r2SCAN+rVV10 run on Bi2MnSnS6 in C2/m finished: magnetic moment = 0.00 μB per atom
r2SCAN+U run on Li2 Mn1 Ni5 O8 in Immm finished: density = 5.70 g/cm³, energy above competing phases = 20 meV/atom
r²SCAN run on As1 Mg1 Na1 in P4/nmm finished: formation energy = -0.79 eV per atom
r2SCAN+rVV10 run on Na1 Sc1 Te2 in R3̄m, (101̄4) surface plane finished: ionization energy = 4.94 eV
r2SCAN+rVV10 run on S in P3₁21, NSP calculation finished: calculated band gap = 2.12 eV; vs expt.: S (native sulfur, Fddd): band gap 2.6 eV (approximate)
r2SCAN+rVV10 run on FeSe in I-4m2 finished: volume = 22.1 Å³ per atom; vs expt.: FeSe (P4/nmm): volume 19.65 Å³/atom (293 K, diffraction)
r²SCAN run on Ge1 N1 in Cmc2₁ finished: magnetic moment = 0.00 μB per atom
PET-OMat, harmonic, on a structure that the potential relaxed and DFT didn't run on Ni1 O6 Si1 Y2 in I4₁/acd finished: lowest optical phonon at Γ (negative if imaginary) by a learned potential = -11 cm⁻¹, highest phonon at Γ without the LO shift by a learned potential = 912 cm⁻¹, lowest phonon among the waves that double the cell (negative if imaginary) by a learned potential = 13 cm⁻¹, most imaginary phonon (negative, or 0 if there is none) by a learned potential = -11 cm⁻¹, top of the phonon spectrum by a learned potential = 916 cm⁻¹
r2SCAN+rVV10 run on Ag1 As1 Cu2 S4 in I4̄, (102) surface plane (remark: may be polar) finished: surface energy = 0.47 J/m²
r²SCAN run on Al1 Nb3 O6 in R3̄ finished: states at Fermi level = 0.086 per eV per atom
r²SCAN run on Al1 Co3 Hf2 in P3̄m1 finished: largest atomic moment = 1.22 μB, magnetisation = 0.27 T, size of the spin polarisation at Fermi level = 99 %, lead of parallel spins over the best other order = 12 meV per magnetic atom
optB86b-vdW run on Bi in P-3m1, no spin finished: volume = 37.1 Å³ per atom; vs expt.: Bi (R-3m): volume 34.99 Å³/atom (4 K, diffraction)
DFT (HSE06) run on Fe1 O2 Zn1 in Fdd2, start: HSE06 finished: band gap of the HSE06 run from which G0W0 starts = 0.96 eV
r²SCAN run on Cu1 Ga3 O6 in P2₁/m finished: largest atomic moment = 1.04 μB, magnetisation = 0.00 T, lead of parallel spins over the best other order = -5 meV per magnetic atom
HSE06 run on B5 C38 N5 in Cm finished: calculated least direct gap = 0.33 eV
r2SCAN+rVV10 run on Eu1 N3 Ni3 in R3̄ finished: formation energy = -0.35 eV per atom
r2SCAN+U+rVV10 run on Fe1 In2 Mn1 O6 in Pnma finished: calculated band gap = 1.73 eV
r²SCAN run on Chevrel-phase TbMo₆S₈ finished: formation energy = -1.07 eV per atom
HSE06 run on Mg14AlCr3O6(CO3)14 in R3 finished: calculated band gap = 3.72 eV
r²SCAN run on As1 S1 Sc1 in Pnma finished: formation energy = -1.47 eV per atom
r²SCAN run on Ga2 O5 Si1 in P6₃/mmc finished: formation energy = -2.13 eV per atom
r²SCAN run on CoNi4GeTe2 in R3m (remark: the magnetic order is undecided) finished: largest atomic moment = 0.72 μB, magnetisation = 0.00 T, size of the spin polarisation at Fermi level = 0.00 %, lead of parallel spins over the best other order = -4 meV per magnetic atom
r2SCAN+U run on 2H-BaMnO₃ in P6₃/mmc finished: shear modulus = 26 GPa, Young's modulus = 72 GPa
r²SCAN run on BiGaO3 in P21/m finished: volume = 13.3 Å³ per atom